Computed values

PET-OMAD-S (machine-learned potential) predicts that LiHgN [#216] (remark: without LO-TO splitting) has a maximum zone-center phonon frequency (no LO-TO splitting) of 287 1/cm.
DFT-PBEsol gives ordered Ga0.5Al0.5As [#166] (remark: without LO-TO splitting) a maximum zone-center phonon frequency (no LO-TO splitting) of 233 1/cm.
DFT-PBEsol predicts that alpha-tungsten carbide (remark: without LO-TO splitting) has a maximum zone-center phonon frequency (no LO-TO splitting) of 620 1/cm.
DFT-PBEsol predicts that SrMoSe4 [#88] (remark: without LO-TO splitting) has a maximum zone-center phonon frequency (no LO-TO splitting) of 349 1/cm.
DFT (LDA) gives calcium hydride [#225] (remark: without LO-TO splitting) a maximum zone-center phonon frequency (no LO-TO splitting) of 961 1/cm.
DFT-PBEsol gives cubic SrF2 [Fm-3m] (-2.4% biaxial strain in the (001) plane, other dimensions held) (remark: without LO-TO splitting) a maximum zone-center phonon frequency (no LO-TO splitting) of 314 1/cm. When unstrained SrF2 (fluorite, Fm-3m) is measured, the highest zone-centre phonon is 383 cm⁻¹ (300 K).
DFT-PBEsol predicts that TiWC [#156] (remark: without LO-TO splitting) has a maximum zone-center phonon frequency (no LO-TO splitting) of 689 1/cm.
DFT-PBEsol gives GaBP2 [#156] (+1.2% biaxial strain in the (0001) plane) (remark: without LO-TO splitting) a maximum zone-center phonon frequency (no LO-TO splitting) of 703 1/cm.
PET-OMat-S (machine-learned potential) gives cuprite copper(I) oxide (+1.5% uniaxial strain along [001], other dimensions held) (remark: without LO-TO splitting) a maximum zone-center phonon frequency (no LO-TO splitting) of 607 1/cm. When unstrained Cu2O (Pn-3m) is measured, the highest zone-centre phonon is 79 meV (Γ4- (Γ15-) mode).
SevenNet-0 (machine-learned potential) gives Hf2CP [P-3m1] (remark: without LO-TO splitting) a maximum zone-center phonon frequency (no LO-TO splitting) of 501 1/cm.
DFT-r2SCAN gives L12 LaPd3 [#221] (-1.2% biaxial strain in the (001) plane) (remark: without LO-TO splitting) a maximum zone-center phonon frequency (no LO-TO splitting) of 156 1/cm.
DFT-PBEsol predicts that hexagonal lanthana (at 10 GPa) (remark: without LO-TO splitting) has a maximum zone-center phonon frequency (no LO-TO splitting) of 466 1/cm. Experiment gives La2O3 (P-3m1) at ambient pressure a highest zone-centre phonon of 408 cm⁻¹ (single crystal, Raman spectroscopy).
DFT-PBEsol predicts that C54 titanium disilicide (at 12 GPa) (remark: without LO-TO splitting) has a maximum zone-center phonon frequency (no LO-TO splitting) of 489 1/cm.
DFT-PBE predicts that BeHgZnTe3 [#156] (remark: without LO-TO splitting) has a maximum zone-center phonon frequency (no LO-TO splitting) of 452 1/cm.
PET-OMAD-S (machine-learned potential) predicts that ordered InP0.5Sb0.5 [#160] (remark: without LO-TO splitting) has a maximum zone-center phonon frequency (no LO-TO splitting) of 292 1/cm.
SevenNet-l3i5+D3(BJ) (machine-learned potential) predicts that ordered Sc0.25Ga0.25Al0.5N [#99] (remark: without LO-TO splitting) has a maximum zone-center phonon frequency (no LO-TO splitting) of 784 1/cm.
DFT-PBEsol gives Nb2MoCN2 [P3m1] (remark: without LO-TO splitting) a maximum zone-center phonon frequency (no LO-TO splitting) of 698 1/cm.
PET-OMAD-S (machine-learned potential) gives wurtzite ZnS [P63mc] (at 10 GPa) (remark: without LO-TO splitting) a maximum zone-center phonon frequency (no LO-TO splitting) of 397 1/cm. In the lab, ZnS (F-43m) at ambient pressure shows a highest zone-centre phonon of 277.5 cm⁻¹ (16 K, Raman scattering).
PET-OMAD-S (machine-learned potential) gives Cd2HgS3 [#44] (remark: without LO-TO splitting) a maximum zone-center phonon frequency (no LO-TO splitting) of 288 1/cm.
DFT-PBEsol gives HfNbSi2 [#166] (remark: without LO-TO splitting) a maximum zone-center phonon frequency (no LO-TO splitting) of 387 1/cm.
DFT-r2SCAN predicts that ordered Hf0.25Zr0.5Ti0.25N [#119] (remark: without LO-TO splitting) has a maximum zone-center phonon frequency (no LO-TO splitting) of 541 1/cm.
DFT-PBEsol predicts that beta-cristobalite silica [#122] (+2% biaxial strain in the (001) plane) (remark: without LO-TO splitting) has a maximum zone-center phonon frequency (no LO-TO splitting) of 1125 1/cm. In experiments on unstrained SiO2 (P42/mnm), the highest zone-centre phonon is 966.2 cm⁻¹ (Raman).
DFT-r2SCAN gives vacancy-ordered double perovskite cesium tellurium iodide (at 1.5 GPa) (remark: without LO-TO splitting) a maximum zone-center phonon frequency (no LO-TO splitting) of 166 1/cm.
PET-OMAD-S (machine-learned potential) gives lead metaniobate [#162] (remark: without LO-TO splitting) a maximum zone-center phonon frequency (no LO-TO splitting) of 697 1/cm.
DFT-PBEsol gives NaCl-type tin arsenide (remark: without LO-TO splitting) a maximum zone-center phonon frequency (no LO-TO splitting) of 98 1/cm.
PET-OMAD-S (machine-learned potential) predicts that epsilon-titanium hydride [#139] (+2.25% shear strain between [001] and [110]) (remark: without LO-TO splitting) has a maximum zone-center phonon frequency (no LO-TO splitting) of 1341 1/cm.
DFT-PBEsol gives NaCl-type lithium iodide (at 0.5 GPa) (remark: without LO-TO splitting) a maximum zone-center phonon frequency (no LO-TO splitting) of 174 1/cm. When LiI (Fm-3m) is measured, the highest zone-centre phonon is 144 cm⁻¹ (film, far-infrared transmission).
DFT-PBEsol predicts that potassium tetrabromopalladate(II) [#123] (+1% uniaxial strain along [001]) (remark: without LO-TO splitting) has a maximum zone-center phonon frequency (no LO-TO splitting) of 259 1/cm. In experiments on unstrained K2PdBr4 (P4/mmm), the highest zone-centre phonon is 254 cm⁻¹ (powder, far-infrared spectrum).
DFT-PBEsol gives ordered Ga0.5Sc0.5N [#166] (remark: without LO-TO splitting) a maximum zone-center phonon frequency (no LO-TO splitting) of 660 1/cm.
DFT-PBEsol predicts that LaAl6 [#221] (remark: without LO-TO splitting) has a maximum zone-center phonon frequency (no LO-TO splitting) of 586 1/cm.
PET-OMAD-S (machine-learned potential) gives PtIn2 [#225] (remark: without LO-TO splitting) a maximum zone-center phonon frequency (no LO-TO splitting) of 137 1/cm.
DFT-PBEsol gives AlBNAs [R3m] (at 2 GPa) (remark: without LO-TO splitting) a maximum zone-center phonon frequency (no LO-TO splitting) of 881 1/cm.